{"compound": "In3Al2P2As3", "space_group": "R3m", "method": "MACE-MPA-0 (machine-learned potential)", "C44 [GPa]": 22.47, "ν_H": 0.322, "empirically estimated Vickers hardness [GPa]": 4.027, "longitudinal wave velocity of the polycrystalline aggregate [km s⁻¹]": 4.797, "aggregate shear-wave velocity V_S [km s⁻¹]": 2.459, "Θ_D (elastic) [K]": 277.5}
{"compound": "LuSc3Ga2Al2O12", "space_group": "R3", "method": "PBE", "cell volume per atom [A^3/atom]": 10.7}
{"compound": "Ta2Nb2AsP3", "space_group": "Cm", "system": "+2.4% biaxial strain in the (010) plane, other dimensions held", "method": "PBEsol", "mean nearest-neighbour distance [Å]": 2.560, "minimum first-shell distance around Nb [Å]": 2.558, "largest Nb–ligand distance in the first coordination shell [Å]": 2.642}
{"compound": "AlNbO4", "space_group": "P-4m2", "system": "at 20 GPa", "method": "HSE06@PBE", "calculated band gap E_g [eV]": 4.51}
{"compound": "InPS4", "space_group": "I-4", "method": "PBEsol+D3(BJ)", "calculated minimum vertical band gap [eV]": 2.342, "measured": "band gap 3.44 eV"}
{"compound": "Cd2STe", "space_group": "P3m1", "system": "+1% uniaxial strain along [11-20]", "method": "Stillinger-Weber (force field)", "cell volume per atom [A^3/atom]": 29.3}
{"compound": "IrAg3", "space_group": "Pmm2", "system": "on the lattice of CoAg3", "method": "PBEsol", "average DOS within approximately ±0.2 eV of the Fermi level [states/eV per atom]": 0.728}
{"compound": "Sr2InVS6", "space_group": "Pmm2", "system": "at 4 GPa", "method": "PBEsol", "largest V–ligand distance in the first coordination shell [Å]": 2.363, "volume strain ε_V [%]": -7.212}
{"compound": "hafnium(IV) sulfide (HfS2)", "system": "2D sheet", "method": "PBE", "VBM depth below vacuum [eV]": 6.42}
{"compound": "diantimony tritelluride (Sb2Te3)", "system": "2D sheet, biaxial in-plane strain ε = -1%", "method": "r²SCAN", "strain energy [meV atom⁻¹]": 1.692, "average in-plane stress σ_2D (+ tensile, − compressive) [N/m]": -0.869}
{"compound": "Mn3Sn", "space_group": "P63/mmc", "system": "-0.5% biaxial strain in the (0001) plane", "method": "MACE-MPA-0 (machine-learned potential)", "cell volume per atom [A^3/atom]": 13.8}
{"compound": "Ba2ZrHfO6", "space_group": "Fm-3m", "method": "r²SCAN", "cell volume per atom [A^3/atom]": 14.7}
{"compound": "1T-hafnium(IV) selenide", "space_group": "P-3m1", "method": "optB88-vdW", "formation energy from the elements [eV atom⁻¹]": -1.43}
{"compound": "SbGaAs2", "space_group": "R3m", "method": "PBEsol", "softest optical mode frequency at q = 0 (negative if unstable) [cm-1]": 25.89}
{"compound": "TiFe", "space_group": "Pm-3m", "system": "+1.2% biaxial strain in the (001) plane", "method": "PET-OMat-S (machine-learned potential)", "strain energy [meV atom⁻¹]": 4.386, "mean in-plane stress σ_∥ (positive = tensile) [GPa]": 4.495}
{"compound": "PdAuCu2Sn2", "space_group": "Cmcm", "method": "PET-OMAD-S (machine-learned potential)", "B_0 [GPa]": 114}